Compound  Space group  System  Theory  Remark  Result  measured
Cs  Im-3m  -  DFT-PBEsol  -  ρ 2.037 g/cm^3; average nearest-neighbour interatomic distance 5.202 Å; lattice constant a 6.007 Å; average distance from the Cs site to its 8 nearest neighbors 5.202 Å  density 1.873 g/cm³ (at STP), a = 6.14 Å (bcc, 298 K)
Sb2S3  No. 12  -  PBE+D3(BJ)  -  ρ 4.734 g/cm^3; average nearest-neighbour interatomic distance 2.514 Å; lattice constant a 14.01 Å; b 3.796 Å; c 9.003 Å; conventional unit-cell parameter β 95.66 degrees  Sb2S3 (black, Pnma): density 4.6 g/cm³ (298 K)
WC-type VN  P-6m2  -  DFT-PBE  -  ρ 6.263 g/cm^3; average nearest-neighbour interatomic distance 2.063 Å; lattice constant a 2.741 Å; c 2.647 Å; minimum distance from V to any other atom 2.063 Å  VN (cubic, Fm-3m): density 6.11 g/cm³
face-centered cubic Pd  -  -  DFT-PBE  -  ρ 11.54 g/cm^3; average nearest-neighbour interatomic distance 2.787 Å; lattice constant a 3.941 Å; average distance from the Pd site to its 12 nearest neighbors 2.787 Å  density 12 g/cm³ (near STP), a = 3.88 Å
CsCl-type FeCo  -  -  DFT-PBEsol  -  ρ 8.682 g/cm^3; average nearest-neighbour interatomic distance 2.425 Å; lattice constant a 2.800 Å; average distance from the Fe site to its 8 nearest neighbors 2.425 Å  density 8.23 g/cm³ (wairauite, calculated from X-ray cell), a = 2.85 Å (simple cubic)
Pb2SSe  No. 115  -  DFT-PBEsol  -  ρ 5.905 g/cm^3; average nearest-neighbour interatomic distance 2.859 Å; lattice constant a 4.722 Å; c 6.627 Å; average distance from the Pb site to its 4 nearest neighbors 2.885 Å  -
Hf6BiSb  P-6m2  -  DFT-PBE  -  ρ 13.16 g/cm^3; average nearest-neighbour interatomic distance 3.090 Å; lattice constant a 6.273 Å; c 5.189 Å; average distance from the Hf site to its 12 nearest neighbors 3.147 Å  -
Ni  No. 225  -  DFT-PBEsol  -  ρ 9.401 g/cm^3; average nearest-neighbour interatomic distance 2.448 Å; lattice constant a 3.461 Å; average distance from the Ni site to its 12 nearest neighbors 2.448 Å  density 8.908 g/cm³ (ccp, 293 K), a = 3.524 Å (fcc)
dhcp Au  -  -  DFT (LDA)  -  ρ 19.74 g/cm^3; average nearest-neighbour interatomic distance 2.845 Å; lattice constant a 2.845 Å; c 9.457 Å; average distance from the Au site to its 12 nearest neighbors 2.862 Å  Au (fc cubic, Fm-3m): density 19.3 g/cm³ (293 K)
Zr2CSn MAX phase  P63/mmc  -  DFT-PBE  -  ρ 7.159 g/cm^3; average nearest-neighbour interatomic distance 2.515 Å; lattice constant a 3.380 Å; c 14.68 Å; average distance from the Zr site to its 3 nearest neighbors 2.315 Å  density 7.2 g/cm³ (theoretical density from lattice parameters), a = 3.358 Å (powder)
ZnCdSe2  No. 156  -  DFT-PBEsol  -  ρ 5.541 g/cm^3; average nearest-neighbour interatomic distance 2.491 Å; lattice constant a 4.124 Å; c 6.831 Å; minimum distance from Cd to any other atom 2.594 Å  -
ZnMgS2  No. 160  -  DFT-PBEsol  -  ρ 3.062 g/cm^3; average nearest-neighbour interatomic distance 2.352 Å; lattice constant a 3.887 Å; c 19.13 Å; average distance from the S site to its 4 nearest neighbors 2.384 Å  -
Sc2AlLaO6  No. 156  -  DFT-PBE  -  ρ 4.854 g/cm^3; average nearest-neighbour interatomic distance 2.154 Å; lattice constant a 3.481 Å; c 11.47 Å; average distance from the Al site to its 7 nearest neighbors 2.172 Å  -
NiMnSe2  No. 160  -  rev-vdW-DF2  -  ρ 5.739 g/cm^3; average nearest-neighbour interatomic distance 2.361 Å; lattice constant a 3.814 Å; c 18.71 Å; average distance from the Se site to its 4 nearest neighbors 2.392 Å  -
Sn2TeS  No. 123  -  DFT-PBEsol  -  ρ 5.947 g/cm^3; average nearest-neighbour interatomic distance 3.025 Å; lattice constant a 4.278 Å; c 6.057 Å; average distance from the Sn site to its 6 nearest neighbors 3.026 Å  -
luzonite-type GaIn3As4  No. 215  -  DFT (LDA)  -  ρ 5.678 g/cm^3; average nearest-neighbour interatomic distance 2.516 Å; lattice constant a 5.932 Å; average distance from the As site to its 4 nearest neighbors 2.570 Å  -
InSbO4  No. 152  -  DFT-r2SCAN  -  ρ 5.019 g/cm^3; average nearest-neighbour interatomic distance 1.911 Å; lattice constant a 5.236 Å; c 12.56 Å; average distance from the Sb site to its 4 nearest neighbors 1.885 Å  InSbO4 (monoclinic): density 6.89 g/cm³
ReWS4  No. 187  -  rev-vdW-DF2  -  ρ 7.750 g/cm^3; average nearest-neighbour interatomic distance 2.411 Å; lattice constant a 3.177 Å; c 12.22 Å; average distance from the W site to its 6 nearest neighbors 2.419 Å  -
In3AlP2N2  Imm2  -  DFT-PBE  -  ρ 4.875 g/cm^3; average nearest-neighbour interatomic distance 2.194 Å; lattice constant a 7.606 Å; b 7.641 Å; c 10.82 Å  -
Zn3Sc2O6  R3m  -  DFT-PBEsol  -  ρ 4.757 g/cm^3; average nearest-neighbour interatomic distance 1.981 Å; lattice constant a 3.327 Å; c 41.75 Å; average distance from the Sc site to its first coordination shell 2.087 Å  -
La3Si7  No. 65  -  DFT-PBEsol  -  ρ 4.821 g/cm^3; average nearest-neighbour interatomic distance 2.822 Å; lattice constant a 4.020 Å; b 25.36 Å; c 4.145 Å; average distance from the Si site to its first coordination shell 2.927 Å  -
KLaHf2O6  Fm-3m  -  DFT-PBE  -  ρ 7.449 g/cm^3; average nearest-neighbour interatomic distance 2.235 Å; lattice constant a 8.256 Å; minimum distance from Hf to any other atom 2.064 Å  -
AlBiLa2O6  No. 123  -  DFT-PBE  -  ρ 6.998 g/cm^3; average nearest-neighbour interatomic distance 2.139 Å; lattice constant a 4.215 Å; c 8.143 Å; average distance from the Bi site to its 6 nearest neighbors 2.170 Å  -
cubic perovskite PbCsF3  -  [001] axis strained uniaxially by +1%  DFT-PBEsol  -  ρ 5.911 g/cm^3; average nearest-neighbour interatomic distance 2.602 Å; smallest first-neighbour distance of lead 2.398 Å; maximum first-shell bond length around lead 2.426 Å; mean transverse strain ε_trans -0.175 %  unstrained PbCsF3 (Pm-3m): density 6 g/cm³
HfZr3Ba4O12  No. 123  -  DFT-r2SCAN  -  ρ 6.696 g/cm^3; average nearest-neighbour interatomic distance 2.270 Å; lattice constant a 4.198 Å; c 16.79 Å; average distance from the Hf site to its 6 nearest neighbors 2.094 Å  -
WZnCdO4  No. 26  -  DFT-PBEsol  -  ρ 8.701 g/cm^3; average nearest-neighbour interatomic distance 2.018 Å; lattice constant a 2.845 Å; b 5.461 Å; c 10.46 Å; average distance from the W site to its 6 nearest neighbors 2.025 Å  -
GaIn3P4  No. 215  -  DFT (LDA)  -  ρ 4.766 g/cm^3; average nearest-neighbour interatomic distance 2.424 Å; lattice constant a 5.723 Å; average distance from the P site to its 4 nearest neighbors 2.480 Å  -
TaMoS2Se2  No. 156  -  PBE+D3(BJ)  -  ρ 7.160 g/cm^3; average nearest-neighbour interatomic distance 2.486 Å; lattice constant a 3.291 Å; c 24.68 Å; average distance from the Ta site to its 6 nearest neighbors 2.490 Å  -
B1 CrN  -  -  DFT-PBE  not the ground state  ρ 6.150 g/cm^3; average nearest-neighbour interatomic distance 2.073 Å; lattice constant a 4.146 Å; average distance from the Cr site to its 6 nearest neighbors 2.073 Å  density 6.12 g/cm³ (fcc), a = 4.14 Å (cubic B1 rocksalt, paramagnetic, 300 K)
rock-salt TiN  Fm-3m  -  DFT-PBE  -  ρ 5.363 g/cm^3; average nearest-neighbour interatomic distance 2.124 Å; lattice constant a 4.248 Å; average distance from the Ti site to its 6 nearest neighbors 2.124 Å  density 5.43 g/cm³ (face-centred cubic), a = 4.242 Å (fcc rocksalt, ceramic, X-ray diffraction)
Fe2LuLaO6  No. 155  -  DFT-PBEsol  -  ρ 8.061 g/cm^3; average nearest-neighbour interatomic distance 1.999 Å; lattice constant a 5.392 Å; c 12.80 Å; average distance from the Fe site to its 6 nearest neighbors 1.933 Å  -
bcc Fe  Im-3m  +2% biaxial strain in the (001) plane  DFT-PBE  -  ρ 7.978 g/cm^3; average nearest-neighbour interatomic distance 2.473 Å; smallest first-neighbour distance of iron 2.473 Å; maximum first-shell bond length around iron 2.473 Å; lattice strain Δd/d_0 of the (001) planes -2.001 %  unstrained Fe (bcc, Im-3m): density 7.9 g/cm³ (298 K)